DFT (PBEsol) predicts that CoPtAl2 in Pmc21 (on the lattice of CoNiAl2) has an average DOS within approximately ±0.2 eV of the Fermi level of 0.533 states/eV per atom.
DFT (PBE) predicts that NiPtFe2B2 in #42 has a density ρ of 10.72 g cm⁻³, a mean NN distance of 2.202 Å, an a-axis lattice constant of 4.393 Å, a length of lattice vector b of 7.265 Å, a unit cell dimension c of 7.512 Å and a ⟨d⟩ from the Pt site to its 15 NNs of 2.583 Å.
PET-OMat-S (machine-learned potential) predicts that PdIr2 in #139 (+1.6% biaxial strain in the (001) plane) has an E(ε) − E(0) of 9.076 meV/atom and an avg. in-plane stress (+ = tension) of 6.023 GPa.
rSCAN gives GaPdLi2 in #216 a theoretical energy gap of 0.00 eV.
PET-OMat-S (machine-learned potential) predicts that Ga3Al2Sb3Bi2 in #160 has a Voigt–Reuss–Hill shear modulus of 25.19 GPa, an E_VRH of 62.48 GPa, a C11 of 77.40 GPa, a C12 of 23.50 GPa, a C13 of 18.63 GPa and a C33 of 84.22 GPa.
PET-OMAD-S (machine-learned potential) predicts that In3AlN2Sb2 in Pmm2 has an E_f of 0.05 eV/atom.
PBE+D3(BJ) gives cinnabar-type HgSe in P3221 a Voigt–Reuss–Hill shear modulus of 14.64 GPa, an E_VRH of 37.51 GPa, a relative energy vs. the sphalerite-type polymorph of -14.36 meV/atom and a ν (Hill average) of 0.281. In the lab, HgSe (F-43m) shows a shear modulus of 14.8 GPa (isotropic average of measured elastic constants) and a Poisson's ratio of 0.361 (isotropic average of measured elastic constants).
DFT (r2SCAN) gives Sb7GaAs8 in #6 (on the lattice of In7GaAs8) a theoretical energy gap of 0.00 eV.
HSE06@PBE predicts that wurtzite ZnS in #186 (started as wurtzite) has a theoretical energy gap of 3.38 eV. In experiments on it, the band gap is 3.91 eV (2H, 2 K, gap at Gamma).
rigid-ion Morse (force field) gives Ruddlesden-Popper SnSr2O4 in #139 (-2% biaxial strain in the (100) plane) an E(ε) − E(0) of 9.510 meV/atom and an avg. in-plane stress (+ = tension) of -5.279 GPa.
Stillinger-Weber (force field) gives Hg3STe2 in #156 (-0.75% uniaxial strain along [0001]) a lowest optical-branch frequency at the BZ center (negative for an imaginary mode) of 32.84 cm⁻¹.
DFT (PBE) gives Ni2V2Ta2C in #119 a net magnetic moment μ of 0.00 μB per atom.
PET-OMat-S+D3(BJ) (machine-learned potential) gives ordered ZnS0.5Se0.5 in #115 a Voigt–Reuss–Hill shear modulus of 30.67 GPa, an E_VRH of 80.21 GPa, a C11 of 120.5 GPa, a C12 of 31.87 GPa, a C13 of 56.68 GPa and a C33 of 93.56 GPa.
GFN1-xTB (tight binding) gives In7NP3As3 in Imm2 (-0.75% biaxial strain in the (001) plane) a V/N of 25.3 Å3/atom.
DFT (PBEsol) gives VLiS3 in #161 (remark: doubtful: it includes the strain energy of another functional's geometry) an E_f of -0.80 eV/atom.
hybrid DFT (HSE06) gives GaSc3As4 in #156 (remark: doubtful: the k-points may have missed a band edge, or a crossing of bands) a theoretical min. direct gap of 0.385 eV.
PET-MAD-S 1.6 (machine-learned potential) predicts that ordered In0.5Ga0.5Sb in #216 has a bulk modulus B0 of 44 GPa.
DFT (LDA) predicts that SnZnO3 in #160 (+2.4% biaxial strain in the (0001) plane) has a V/N of 11.5 Å3/atom.
PET-OMat-S (machine-learned potential) gives InBNSb in #160 a C44 of 28.87 GPa, a ν (Hill average) of 0.277, a polycrystalline longitudinal sound velocity of 4.798 km s⁻¹, a polycrystalline transverse sound velocity of 2.663 km s⁻¹ and an elastic-constant Debye temperature TD of 338.6 K.
DFT (PBE) gives VNiLiO4 in #63 (+5.4% shear strain between [010] and [100]) a maximum spin magnetic moment on a single atom of 1.544 μB, an E(ε) − E(0) of 4.844 meV/atom and a shear component of the stress tensor of 2.668 GPa.
DFT (PBE) predicts that Sn3SiO8 in Cmmm (at 15 GPa) has a maximum first-shell Sn–neighbour separation r_max of 2.072 Å and a volume strain εV of -6.401 %.
rigid-ion Morse (force field) gives MnZnSn2O6 in R3 a C44 of 44.17 GPa, a ν (Hill average) of 0.307, a polycrystalline longitudinal sound velocity of 5.851 km s⁻¹, a polycrystalline transverse sound velocity of 3.087 km s⁻¹ and an elastic-constant Debye temperature TD of 452.9 K.
HSE03 predicts that AlGa5P5Sb in #156 (on the lattice of Ga5AlAs5Sb) (remark: doubtful: the step to a band edge, which was taken from another method's bands, may not hold here) has a theoretical energy gap of 0.00 eV.
SCAN gives PdTiZr2Si4 in #6 (+1.5% uniaxial strain along [001]) an average DOS within approximately ±0.2 eV of the Fermi level of 0.374 states/eV per atom.
MACE-MPA-0 (machine-learned potential) gives TaScSbP in #187 (P-6m2 order with 5% unlike pairs) a V/N of 20.1 Å3/atom.
DFT (PBE) predicts that ordered Zn0.8Hg0.2S in #119 (on the lattice of Cd4HgS5) has a mean NN distance of 2.554 Å and a ⟨d⟩ from the Zn site to its 4 NNs of 2.535 Å.
mBJ gives Ga3LuO6 in #8 an average electron effective mass of 0.42 mₑ.
DFT (PBE) gives SrI2 in #62 (-1.5% uniaxial strain along [100]) a V/N of 44.7 Å3/atom. In experiments on unstrained SrI2 (Pnma), the volume is 42.38 Å³/atom (diffraction).
GFN1-xTB (tight binding) gives beta-Ti a V/N of 17.7 Å3/atom. Experiment gives it a volume of 17.68 Å³/atom (298 K, diffraction).
PBEsol+U gives Ti3GeO8 in #3 (on the lattice of Sn3GeO8) a harmonic average of the effective mass of holes over crystal directions of 2.116 mₑ.
HSE06@PBE gives ZnCdMg4O6 in #10 (at 12 GPa) a theoretical energy gap of 4.50 eV.
WC gives beta-Sn3N4 an E_f of 0.14 eV/atom.